Computed values

Fe5Hg (Cmmm) was studied in r²SCAN, where its polycrystalline longitudinal elastic wave velocity v$_l$ equals 4.695 km s⁻¹, its transverse wave speed c$_T$ in a polycrystalline solid equals 2.317 km s⁻¹ and its Debye temperature from elastic constants equals 326.6 K.
Within PBEsol, Pd3Al (Pm-3m) is found to have a bulk modulus K of 192 GPa.
Within PBEsol, V$_5$MnOs$_4$ (P4/mmm, tetragonal) (keeping the V$_5$MnFe$_4$ lattice) is found to have a DOS within ~0.2 eV of E$_F$ of 0.963 states/eV per atom.
CrMnIrNi (Pmmm, orthorhombic) was studied in PET-OMat-S (machine-learned potential) (remark: not the ground state), where its E$_f$ equals -0.16 eV per atom.
Measurements on unstrained Ni0.5Pt0.5 (alloy, Fm-3m) find an ordered moment of 0.28 μB (for Ni, magnetic diffuse neutron scattering). Within HSE06, NiPt (P2/m, monoclinic) (uniaxial strain ∥ [001]: +3%) is found to have a DOS within ~0.4 eV of E$_F$ of 0.346 states/eV per atom, a spin polarization near E$_F$ of -21.46 % and a maximum spin magnetic moment on a single atom of 1.301 μ_B.
Within PBEsol, Y$_2$SbTe (Imma, orthorhombic) is found to have an E$_f$ of -1.33 eV per atom.
Within HSE06, Hf3Ta3Si4 (Amm2) (remark: doubtful: it includes the strain energy of another functional's geometry) is found to have an E$_f$ of -0.85 eV per atom.
Within PBEsol, TaCoPt2Al4 (P4/mmm) is found to have a volume of 14.2 Å³ per atom.
PdNiPtSi2 (Pmc21) (+1.2% biaxial strain in the (100) plane) was studied in r²SCAN, where its volume equals 13.3 Å³ per atom.
When BeO (P42/mnm) is measured, the volume is 6.97 Å³/atom (diffraction). Within Tersoff (force field), BeO (P42/mnm) (remark: doubtful: the cell isn't fully relaxed) is found to have a volume of 7.9 Å³ per atom.
Na$_3$Ba$_3$As$_2$Bi (P$\bar{6}$2m, hexagonal) was studied in PBEsol, where its E$_f$ equals -0.83 eV per atom.
CrSn$_4$C$_5$ (P3m1, trigonal) was studied in r²SCAN, where its E$_f$ equals 0.72 eV per atom.
In experiments on VPt3 (I4/mmm), the formation enthalpy is -110 kJ/mol, or -0.284 eV/atom (direct synthesis calorimetry at 1473 K). VPt$_3$ (Pm$\bar{3}$m, cubic) was studied in r²SCAN+rVV10, where its E$_f$ equals -0.52 eV per atom.
In experiments on C10H9N3 (P-1) at ambient pressure, the volume is 10.40 Å³/atom (200 K, diffraction). Within HSE06+D3, C$_{10}$H$_9$N$_3$ (P$\bar{1}$, triclinic) (P = 0.5 GPa) is found to have a volume of 9.6 Å³ per atom.
Within r²SCAN, Fe$_2$Pd$_8$Ir (C2/m, monoclinic) is found to have a volume of 14.5 Å³ per atom.
Within MACE-MPA-0 (machine-learned potential), Hf$_4$N$_3$ (R$\bar{3}$m, rhombohedral) (+3% equibiaxial strain in (0001)) is found to have a strain-induced change in total energy of 29.66 meV/atom and a direction-averaged in-plane stress σ$_{ip}$ (positive for tension) of 11.56 GPa.
YPd$_2$Tl$_3$ (P6/mmm, hexagonal) was studied in r²SCAN+D3(BJ), where its E$_f$ equals -0.18 eV per atom.
Within PBEsol+SOC, NaGdO$_2$ (R$\bar{3}$m, rhombohedral) is found to have a calculated energy band gap of 3.05 eV.
Ni$_5$CuSb$_2$ (R3m, rhombohedral) (R3m ordered phase, 75% dissimilar pairs) was studied in r²SCAN, where its E$_f$ equals 0.00 eV per atom.
InMnGaH6 (P312) was studied in PBEsol, where its E$_f$ equals 0.13 eV per atom.
Ru$_3$Co$_4$Ag (Cm, monoclinic) was studied in PET-OMat-S (machine-learned potential), where its bulk modulus K equals 189 GPa.
Co$_2$AgAl$_4$ (R$\bar{3}$m, rhombohedral) (spins antiparallel between neighbouring (11$\bar{2}$0) planes) was studied in WC, where its magnetization M equals 0.00 μB/atom.
Within r²SCAN, TiIrO$_3$ (R3c, rhombohedral) is found to have an E$_f$ of -1.87 eV per atom.
Within HSE12s, MnTiF$_6$ (P$\bar{1}$, triclinic) (-2% equibiaxial strain in (010)) (remark: doubtful) is found to have a directionally averaged hole effective mass (harmonic mean) of 1.955 m_0.